formula	symmetry	system	functional	remark	result	measured
WSi<sub>4</sub>C<sub>5</sub>	P3m1	-	PBEsol	-	density of states within about 0.2 eV of the Fermi energy 0.176 states/eV per atom	-
Mo4Au3O12	Im-3	-1% biaxial strain in the (001) plane	PET-OMat-S (machine-learned potential)	-	volume 12.4 Å³/atom	-
Ir<sub>3</sub>Fe	Pm-3m	-	r2SCAN	-	bulk modulus B 312 GPa	-
CoFePd<sub>2</sub>	Imm2	lattice fixed to that of Mn<sub>2</sub>FeCo	PBEsol	-	mean nearest-neighbour distance 2.292 Å; average Pd-site bond length (8 nearest neighbors) 2.471 Å	-
Ni<sub>5</sub>Zn	Cmmm	uniaxial [100] strain of -3%	r2SCAN	-	density of states within about 0.2 eV of the Fermi energy 0.929 states/eV per atom; spin polarization near E<sub>F</sub> -60.61 %; maximum site-projected spin moment 0.553 Bohr magnetons	-
Zn2SiO4	I-42d	-3% uniaxial strain along [001], other dimensions held	LDA	-	electron effective mass 0.34 m_0	-
Al<sub>4</sub>InP<sub>4</sub>Sb	Imm2	-	PBEsol	-	softest optical mode frequency at q = 0 (negative if unstable) 41.68 cm⁻¹	-
CdHgSTe	R3m	-	Stillinger-Weber (force field)	-	volume 29.1 Å³/atom	-
Ni<sub>3</sub>Co<sub>4</sub>Pt	Pmm2	(010) biaxial strain, ε = -2%	PBEsol	-	volume 10.9 Å³/atom	-
CoTa<sub>2</sub>	I4/mcm	-	EAM (force field)	-	volume 15.7 Å³/atom	volume 15.49 Å³/atom (diffraction)
Bi<sub>8</sub>Te<sub>3</sub>	R-3m	uniaxial [0001] strain of -2%	SCAN+rVV10	-	strain energy 1.371 meV atom⁻¹; uniaxial stress σ (positive in tension) -0.706 GPa	-
C₇H₄BrNS	P2₁, No. 4	-	HSE06+D3	-	computed energy band gap 3.45 eV	-
Ni<sub>5</sub>Co<sub>2</sub>Fe<sub>2</sub>	C2/m	-	PBEsol	-	lattice parameter a 10.52 Å; b-axis length 3.436 Å; unit-cell parameter c 5.542 Å; crystal density 9.134 g/cm3; mean nearest-neighbour distance 2.447 Å; angle β between the conventional lattice vectors a and c 108.3 °	-
Co<sub>4</sub>MnTi	F-43m	(001) biaxial strain, ε = +3%	MN15-L	doubtful	magnetic moment per atom 1.58 μB/atom	-
Co4Cu3	R-3m	-	r2SCAN	-	volume 11.0 Å³/atom	-
ZnBa<sub>3</sub>Se<sub>4</sub>	R-3c	-	HSE06	-	computed min. direct gap 2.777 eV; median ħω of optical transitions 6.525 eV	-
ZrAg<sub>2</sub>Cs<sub>2</sub>Se<sub>4</sub>	P1	-	HSE06	-	heat of formation -1.04 eV per atom	-
Hf4Ti2SiGe3	Amm2	+2.4% uniaxial strain along [100]	LDA	-	density of states within about 0.2 eV of the Fermi energy 0.947 states/eV per atom	-
BiInSnTe<sub>4</sub>	-	isolated sheet, uniaxially strained by +1% along a shortest lattice vector	HSEsol	doubtful	electron affinity 4.34 eV	-
PtZrGe	Pnma	-	PBEsol	-	volume 16.8 Å³/atom	volume 16.91 Å³/atom (295 K, diffraction)
NiPt<sub>2</sub>Ti<sub>2</sub>ZrGe<sub>3</sub>	P1	P1 ordered phase, 56% dissimilar pairs	r2SCAN+rVV10	doubtful: it includes the strain energy of another functional's geometry	energy relative to the Cm ordering -3.007 meV atom⁻¹	-
Mn3B4	Immm	-2.4% biaxial strain in the (100) plane, other dimensions held	PBEsol+DMFT	-	largest persistent d-electron local moment in the paramagnet 1.029 Bohr magnetons; maximum equal-time d-shell moment 2.098 Bohr magnetons; quasiparticle mass enhancement factor m*/m<sub>b</sub> 2.604	-
CuCo2Sn2	Pmma	+0.8% biaxial strain in the (100) plane	PBEsol	-	volume 15.0 Å³/atom	-
IrAuS4	P2/m	+0.75% biaxial strain in the (001) plane	HSE06	-	volume 19.1 Å³/atom	-
Be<sub>2</sub>BaNa<sub>2</sub>F<sub>8</sub>	R-3m	-	HSE06	-	computed energy band gap 9.14 eV	-
NiIrSr	Imma	uniaxial [100] strain of +1.6%	r2SCAN	-	volume 17.9 Å³/atom	-
Sn<sub>4</sub>Zr<sub>4</sub>TiHf	P4/m	-	PBEsol	-	heat of formation -0.51 eV per atom	-
C2N2O6S2	C2/c	-	rVV10	-	computed energy band gap 3.69 eV	-
AlLiO<sub>2</sub>	R3m	-	rigid-ion Morse (force field)	-	volume 9.7 Å³/atom	AlLiO2 (P41212): volume 10.52 Å³/atom (diffraction)
C<sub>3</sub>H<sub>9</sub>ClSn	P2<sub>1</sub>/m	at a pressure of 4 GPa	r2SCAN+D3(BJ)	-	computed min. direct gap 5.444 eV	-
NbScO<sub>4</sub>	P-4m2	lattice fixed to that of YNbO<sub>4</sub>	r2SCAN	doubtful	electron effective mass 0.68 m_0	-
BiZnSrF	P4/nmm	-	r2SCAN+SOC	-	heat of formation -1.84 eV per atom	-